{"compound": "MgNi2F8", "space_group": "I422", "method": "PBE+U", "largest spin moment on one atom [μB]": 1.150}
{"compound": "La2FeAlO6", "space_group": "P4/mmm", "method": "HSE06", "remark": "doubtful", "largest spin moment on one atom [μB]": 1.743}
{"compound": "SbMnO3", "space_group": "I4mm", "method": "HSEsol", "largest spin moment on one atom [μB]": 3.586}
{"compound": "Sc6Co6NiAl16", "space_group": "Fm-3m", "method": "PBE", "largest spin moment on one atom [μB]": 0.000}
{"compound": "Sc2MnSe4", "space_group": "Fd-3m", "system": "under uniaxial strain of -4.5% in the [001] direction", "method": "PBEsol", "largest spin moment on one atom [μB]": 4.044, "energy relative to the unstrained cell [meV/atom]": 5.041, "uniaxial stress, positive in tension [GPa]": -1.339, "experiment": "unstrained Sc2MnSe4 (Fd-3m): ordered moment 3.57 μB (for Mn, 1.25 K, neutron powder diffraction)"}
{"compound": "Ca2TiMnO6", "space_group": "P4/mmm", "method": "revPBE", "remark": "not the ground state", "largest spin moment on one atom [μB]": 2.265}
{"compound": "Co2TiWO8", "space_group": "Amm2", "system": "in the Co2ZrWO8 lattice", "method": "HSE06", "largest spin moment on one atom [μB]": 2.950}
{"compound": "VSe2", "system": "atomically thin sheet, biaxial strain ε∥ = +1.6%", "method": "HSE06", "remark": "not the ground state", "largest spin moment on one atom [μB]": 1.325}
{"compound": "TiReS3Se", "space_group": "P3m1", "system": "biaxially strained by -2% in the (0001) plane", "method": "LDA", "largest spin moment on one atom [μB]": 0.000}
{"compound": "Na2CoPbO4", "space_group": "C2/m", "method": "PBEsol", "largest spin moment on one atom [μB]": 2.588}
{"compound": "Mg2Co2Ta2O9", "space_group": "P-3c1", "method": "PBE+U", "largest spin moment on one atom [μB]": 2.730}
{"compound": "MnZnTe2", "space_group": "R-3m", "method": "HSE06", "largest spin moment on one atom [μB]": 4.356}
{"compound": "Li6TiV2F18", "space_group": "C2", "method": "PBE+U", "largest spin moment on one atom [μB]": 0.980}
{"compound": "Ca2CoOsO6 double perovskite", "method": "PBE+U", "largest spin moment on one atom [μB]": 2.630}
{"compound": "Li3Mn3O4F4", "space_group": "C2/m", "method": "r²SCAN", "largest spin moment on one atom [μB]": 3.830}
{"compound": "cubic MnZrF6", "method": "PBE", "largest spin moment on one atom [μB]": 4.590}
{"compound": "K6MnTe4", "space_group": "P63mc", "system": "FM ordering", "method": "PBE", "largest spin moment on one atom [μB]": 4.057}
{"compound": "GdIrPt3As6", "space_group": "C2/c", "method": "PBE+U", "largest spin moment on one atom [μB]": 6.890}
{"compound": "Mn3AsF12", "space_group": "Im-3m", "method": "r²SCAN", "largest spin moment on one atom [μB]": 4.370}
{"compound": "MnBi2O4", "space_group": "P4/ncc", "method": "r²SCAN", "largest spin moment on one atom [μB]": 4.360}
{"compound": "Sr2CoZn2F10", "space_group": "C2/m", "method": "PBE+U", "largest spin moment on one atom [μB]": 2.790}
{"compound": "CdMnTe2", "space_group": "P3m1", "system": "external pressure of 1.5 GPa", "method": "revPBE+U", "largest spin moment on one atom [μB]": 4.608}
{"compound": "cubic perovskite TlMnF3", "system": "under uniaxial strain of +1.5% in the [001] direction", "method": "TPSS", "largest spin moment on one atom [μB]": 4.488, "experiment": "unstrained TlMnF3 (cubic perovskite, Pm-3m): ordered moment 4.9 μB (for Mn, 4.2 K, neutron diffraction)"}
{"compound": "FeNiO2", "space_group": "C2/m", "system": "under uniaxial strain of -2.25% in the [010] direction, other dimensions fixed", "method": "PBEsol", "largest spin moment on one atom [μB]": 3.263, "energy relative to the unstrained cell [meV/atom]": 3.691, "uniaxial stress, positive in tension [GPa]": -5.894}